First-principles data

Q: What does r2SCAN give for Mg₁₅BeSnSi₁₅As₂₄P₈ (122̄) in #1?
A: The γ_surf is 0.78 J/m2.

Task: estimate the r2SCAN result for Ir₂As₃Te in #4.
Answer: incompressibility 158 GPa

When Co2Mn3O8 (Pmn21) is measured, the volume is 10.16 Å³/atom (diffraction).
Q: What does r2SCAN+U give for Co₂Mn₃O₈ in #212?
A: The average volume per atom is 10.6 Å^3/atom.

Task: estimate the r2SCAN result for Nb₅Rh₅GaGe₄ in #82.
Answer: magnetic moment 0.00 μB/atom

When Rb2TiCl4 (phase not stated) is measured, the formation enthalpy is -353.5 kcal/mol.
Task: estimate the r2SCAN+U result for Rb₂TiCl₄ in #15.
Answer: formation energy per atom -2.10 eV/atom

Task: estimate the r2SCAN result for CuHg₂GaS₄ in #82.
Answer: modulus of rigidity (G) 24 GPa and tensile modulus 65 GPa

Task: estimate the r2SCAN result for Ba₄CuNiTi₂O₁₂ (010) in #8 (on: anion).
Answer: H adsorption energy at an anion site -2.53 eV

Q: What does r2SCAN give for KBeB3O6 in C2221?
A: The mass density is 2.28 g/cm^3, the formation energy with respect to competing phases is 89 meV atom⁻¹ and the atomization energy per atom is 6.23 eV/atom.

Task: estimate the PBEsol result for KTh₂Te₂Se in #164.
Answer: mass density 7.31 g/cm^3, formation energy with respect to competing phases -27 meV atom⁻¹ and Fermi-level density of states 0.50 per eV per atom

Task: estimate the r2SCAN result for Zr₂CSb₂ in #194.
Answer: formation energy per atom -0.68 eV/atom

Task: estimate the PBEsol result for the (10-12) surface of Cr2AlC MAX phase in P63/mmc (no spin).
Answer: γ_surf 2.62 J/m2

Q: What does r2SCAN give for MgIn10Se10S6 in R3m?
A: The r2SCAN high-frequency relative permittivity is 7.54.

Q: What does r2SCAN+rVV10 give for CaMgCl₄ in #88?
A: The formation energy per atom is -2.47 eV/atom.

Q: What does r2SCAN give for KAg₃Hg₂Ge₂S₈ in #81?
A: The magnetic moment is 0.00 μB/atom.

Task: estimate the r2SCAN+rVV10 result for W₂MoSe₆ in #193.
Answer: formation energy per atom -0.66 eV/atom

Q: What does r2SCAN+rVV10 give for K₇Ga₉S₁₆ in #1?
A: The formation energy per atom is -1.16 eV/atom.